DFT results

LaTaON$_2$ (Fmmm, no. 69) by r2SCANh → computed E$_g$ (direct) 1.65 eV, computed band gap including spin-orbit coupling 1.60 eV, volumetric mass density 9.25 g/cm3, ΔE vs. competing phases 51 meV per atom [lab value: LaTaON2 (alloy, Imma): band gap = 2.0 eV (optical measurement); LaTaON2 (monoclinic perovskite, C2/m): band gap = 1.95 eV (powder, UV-vis diffuse reflectance)]